Simulation summary

* Ga3NO3 [No. 176], +0.5% biaxial strain parallel to (0001): PBEsol cell volume per atom 13.2 Å^3/atom
* ScInN2 [I41/amd]: LDA cell volume per atom 11.6 Å^3/atom
* stannite copper iron tin sulfide, under uniaxial strain of +4.5% in the [110] direction: PET-OMat-S (machine-learned potential) cell volume per atom 20.3 Å^3/atom [observed: unstrained Cu2FeSnS4 (I-42m): volume = 19.91 Å³/atom (diffraction)]
* ZnCdTe2 [No. 156]: Stillinger-Weber (force field) cell volume per atom 31.0 Å^3/atom
* Al4PAs3 [No. 38]: PBEsol cell volume per atom 22.3 Å^3/atom
* TiZrS4 [No. 164], -1.2% biaxial strain parallel to (0001): LDA cell volume per atom 18.6 Å^3/atom
* manganese(II) telluride [No. 225]: rVV10 (remark: not the ground state) cell volume per atom 24.2 Å^3/atom [observed: MnTe (P63/mmc): volume = 25.20 Å³/atom (diffraction)]
* CuPt-ordered Ga2PAs: LAK cell volume per atom 22.4 Å^3/atom